Simulation summary

According to DFT-HSE06, HfNbAg [I4mm] (on the lattice of HfZrAg) has a calculated band-gap energy of 0.00 eV.
According to DFT-r2SCAN, LiLa$_2$RuO$_6$ [C2/m] ((001) in-plane biaxial strain of -2.4%) has a largest on-site spin moment of 2.004 Bohr magnetons, a strain-induced change in total energy of 11.30 meV/atom and a mean in-plane stress σ$_∥$ (positive = tensile) of -6.209 GPa. In experiments on unstrained LiLa2RuO6 (P21/c), the ordered moment is 2.2 μB (for Ru, give or take 0.2, by neutron diffraction).
At the MS-PBEl level, Sc$_2$S$_2$Se [Immm] shows a heat of formation of -1.91 eV atom⁻¹.
According to r2SCAN0, BiSb$_3$S$_3$Te$_3$ [Pm] has a calculated band-gap energy of 1.01 eV.